Simulation summary

Task: estimate the r²SCAN result for tetragonal samarium vanadate (space group I41/amd, no. 141).
Answer: average O 1s screening shift 1.39 eV

Task: estimate the r²SCAN result for orthorhombic Sc3FeC4 (space group Immm, no. 71).
Answer: highest magnetic moment on any atom 2.26 Bohr magnetons, magnetization 0.06 T, absolute value of the spin polarization at E_F 4 % and ferromagnetic stabilization energy relative to the lowest competing magnetic order -42 meV per magnetic atom

Task: estimate the vdW-DF-cx result for monoclinic HgZnI4 (space group P21/m, no. 11).
Answer: crystal density 5.67 g/cc and ΔE vs. competing phases 2 meV atom⁻¹

Q: What does optB86b-vdW give for trigonal Sr2LaP2 (space group P-3m1, no. 164)?
A: The magnetic moment is 0.00 μ_B/atom.

Q: What does r²SCAN give for tetragonal sodium permanganate (NaMnO4) (space group I41/a, no. 88)?
A: The formation energy per atom is -1.47 eV atom⁻¹.

Task: estimate the r²SCAN+rVV10 result for tetragonal LaZnSbO (space group P4/nmm, no. 129).
Answer: formation energy per atom -1.97 eV atom⁻¹

Q: What does r²SCAN+rVV10 give for tetragonal Ho2CuSb4 (space group P42/nmc, no. 137)?
A: The V/N is 24.6 Å³/atom.

Q: What does a constant relaxation time in PBEsol give for rhombohedral Cs3Ag3As2 (space group R-3m, no. 166) (temperature: 600, doping: 19)?
A: The Seebeck coefficient at 600 K and an electron concentration of 10¹⁹ cm⁻³ in the constant relaxation time approximation is -381 μV K⁻¹ and the Seebeck coefficient at 600 K and a hole concentration of 10¹⁹ cm⁻³ in the constant relaxation time approximation is 523 μV K⁻¹.

Task: estimate the r²SCAN+rVV10 result for KTe (space group Cmcm).
Answer: minimum principal-axis plasma energy ħω_p,min 0.37 eV, solar absorptance of a flat surface 76 %, −Re(ε)/Im(ε) at a wavelength of 633 nm 0.00, power reflection coefficient at 633 nm 16 %, T_vis (daylight, 10 nm thick film) 63 % and 633 nm reflectivity contrast between light polarizations 15 points

Q: What does GGA-PBE give for K2PdCl4 (space group P4/mmm)?
A: The magnetic moment is 0.00 μ_B/atom.

Q: What does r²SCAN+rVV10 give for rhombohedral Rb2Ge2Si2O7 (space group R-3m, no. 166)?
A: The magnetic moment is 0.00 μ_B/atom.

Measurements on SeO2 (P42/mbc) find a volume of 14.65 Å³/atom (173 K, diffraction).
Task: estimate the r²SCAN+rVV10 result for orthorhombic selenium dioxide (SeO2) (space group Ama2, no. 40).
Answer: V/N 13.9 Å³/atom

Task: estimate the r²SCAN+rVV10, from the Fermi surface result for orthorhombic ZrTeI (space group Pmmn, no. 59).
Answer: directionally averaged Drude plasma energy 3.35 eV

Q: What does HSE give for tetragonal CuZn2AlS4 (space group I-42m, no. 121)?
A: The magnetic moment is 0.00 μ_B/atom.

Task: estimate the r²SCAN+rVV10 result for orthorhombic ZrGeTe3Se (space group Pnma, no. 62).
Answer: magnetic moment 0.00 μ_B/atom

Q: What does PET-OMAD, Reuss's bound at 300 K (on a structure that the potential relaxed and DFT didn't) give for tetragonal Ca2Pt2In (space group P4/mbm, no. 127)?
A: The MLIP-predicted bulk modulus (Reuss average) at room temperature is 57 GPa.

In experiments on SbSI (phase not stated), the electronic permittivity is 10 (along c, 295 K).
Q: What does r²SCAN give for paraelectric antimony sulfoiodide (space group Pnma, no. 62)?
A: The optical permittivity ε_opt is 9.06.

Q: What does r²SCAN give for rhombohedral YZn2Ga6P8 (space group R-3m, no. 166)?
A: The magnetic moment is 0.00 μ_B/atom.

Q: What does r²SCAN, of the electrons alone, at long wavelengths give for monoclinic LiAsSe2 (space group Cc, no. 9)?
A: The double refraction is 0.891 and the n is 3.340.

Task: estimate the HSE result for rhombohedral SrSn3Se4 (space group R3m, no. 160).
Answer: calculated direct gap E_g^dir 0.41 eV

Q: What does GGA-PBEsol give for tetragonal BaAg2Ge2 (space group I4/mmm, no. 139)?
A: The line resistivity at 8 nm linewidth and 300 K (square cross-section) is 20.6 μΩ-cm.

Q: What does phonons alone in r²SCAN, at 300 K give for hexagonal PdTl (space group P6/mmm, no. 191)?
A: The r2SCAN electron mean free path at room temperature is 8.9 nm.

Q: What does r²SCAN give for Na4Mo3O10Cl2 (space group Fmm2)?
A: The magnetic moment is 0.00 μ_B/atom.

Task: estimate the r²SCAN result for monoclinic Na5Li2P5O16 (space group C2/c, no. 15).
Answer: optical permittivity ε_opt 2.29

Task: estimate the r²SCAN result for monoclinic LiPSe2 (space group Pc, no. 7).
Answer: V/N 21.5 Å³/atom

Q: What does r²SCAN+rVV10 give for orthorhombic Na2SrSnSe4 (space group Fmm2, no. 42)?
A: The static ε_r is 14.0.

Task: estimate the Boltzmann equation in PET-MAD, on a structure that the potential relaxed and DFT didn't result for monoclinic Ba2(CN2)Br2 (space group C2/m, no. 12) (temperature: 300).
Answer: average phonon thermal conductivity at room temperature from Boltzmann transport with an ML potential 2.43 W/mK, phonon thermal conductivity in the direction of highest conductivity at room temperature from Boltzmann transport calculations with an ML potential 3.18 W/mK, LTC in the most thermally resistive direction at room temperature from the phonon Boltzmann equation with MLIP force constants 2.01 W/mK, ratio of largest to smallest principal lattice thermal conductivity at room temperature from the phonon Boltzmann equation with a machine-learnt potential 1.58, MLIP-BTE average κ_lat at room temperature with no isotope scattering 2.44 W/mK and mean ratio of phonon linewidth to phonon frequency at room temperature from the Boltzmann equation with MLIP force constants 4.0 %

Q: What does r²SCAN give for tetragonal Hg4SiO4 (space group I41/a, no. 88)?
A: The calculated direct gap E_g^dir is 1.90 eV.

Q: What does r²SCAN give for Li2NiGe (space group F-43m)?
A: The crystal density is 5.00 g/cc, the ΔE vs. competing phases is 23 meV atom⁻¹, the atomisation energy per atom is 3.27 eV atom⁻¹ and the total DOS at the Fermi energy is 0.41 per eV per atom.

Q: What does r²SCAN give for DyRu2P2 (space group I4/mmm) (remark: 4f moments left out)?
A: The magnetic moment is 0.00 μ_B/atom.

Task: estimate the rev-vdW-DF2 result for trigonal K2MgRuH6 (space group P-3m1, no. 164).
Answer: crystal density 2.38 g/cc and ΔE vs. competing phases -33 meV atom⁻¹

Task: estimate the r²SCAN+rVV10 result for orthorhombic KLi2Ni2N2 (space group Cmmm, no. 65).
Answer: minimum principal-axis plasma energy ħω_p,min 0.60 eV, solar absorptance of a flat surface 57 %, −Re(ε)/Im(ε) at a wavelength of 633 nm 0.67, power reflection coefficient at 633 nm 41 %, T_vis (daylight, 10 nm thick film) 78 % and 633 nm reflectivity contrast between light polarizations 76 points